TaNb2IrNi2 (space group I4/mmm)
functional: HISS
calculated band gap: 0.00 eV

ordered In0.75Al0.25P0.75As0.25 (space group Amm2), -1.2% biaxial strain in the (010) plane
functional: GGA-PBEsol
calculated band gap: 0.89 eV

N2SeS2O2 (space group C2/c), at 1.5 GPa
functional: GLLB-SC
calculated band gap: 2.06 eV

Sn2C9Si (space group P3m1)
functional: HISS
calculated band gap: 0.00 eV

Al2GaN3 (space group I4/mmm)
functional: r²SCANh
calculated band gap: 4.09 eV
lab value: Al2GaN3 (alloy, P63mc): band gap 4.87 eV (film, optical transmittance and reflectance)

Y2O3 (space group C2/m), on the lattice of Nd2O3
functional: HSE
calculated band gap: 5.48 eV
lab value: unstrained Y2O3 (cubic, Ia-3): band gap 5.6 eV

RhKCs2H6 (space group Fm-3m)
functional: DD-RSH-CAM
calculated band gap: 5.66 eV

Cd3ZnTe4 (space group R3m)
functional: PBE0+SOC
calculated band gap: 1.84 eV

Ga2BaTe4 (space group Cccm), on the lattice of SrGa2Te4
functional: HSE
calculated band gap: 1.19 eV

AlGa3In3As7 (space group R3m), on the lattice of In3Ga3AlP7
functional: HSE12
calculated band gap: 1.62 eV

IrNaSeS (space group Cm)
functional: HISS+SOC
calculated band gap: 2.56 eV

Al3PtRhRu (space group Amm2), +1.5% biaxial strain in the (001) plane
functional: HSE
calculated band gap: 0.00 eV

TaNbMn2 (space group P4/mmm)
functional: LDA
calculated band gap: 0.00 eV

ordered TiMoS2.5Te1.5 (space group P3m1), +0.75% uniaxial strain along [1-100]
functional: HSE06+D3(BJ)
calculated band gap: 0.00 eV

AlHgZnKS4 (space group C2)
functional: r²SCAN
calculated band gap: 1.82 eV

Cs3KH4O4 (space group P1)
functional: r²SCAN+D3(BJ)
calculated band gap: 4.36 eV

ordered Mg0.25Cd0.25Zn0.5 (space group Cmmm)
functional: LDA
calculated band gap: 0.00 eV

AgCu2Br4 (space group I-4), on the lattice of AgCu2I4
functional: GGA-PBEsol
calculated band gap: 0.00 eV

VTiS2Te2 (space group P-6m2)
functional: HSE
calculated band gap: 0.00 eV

Al3NAs2 (space group I-4m2), +3% biaxial strain in the (001) plane
functional: revM11
calculated band gap: 6.07 eV

GaLiSTe (space group I212121)
functional: HSE
calculated band gap: 3.01 eV

FrCsTiCl6 (space group F-43m)
functional: r²SCAN+D3(BJ)
calculated band gap: 2.57 eV

AlBi3Se6 (space group R3m)
functional: DD-r²SCANH+SOC
remark: doubtful: the k-points may have missed a band edge, or a crossing of bands
calculated band gap: 0.48 eV

ordered Ge0.75Sn0.25 (space group P-4m2)
functional: HSE
calculated band gap: 0.00 eV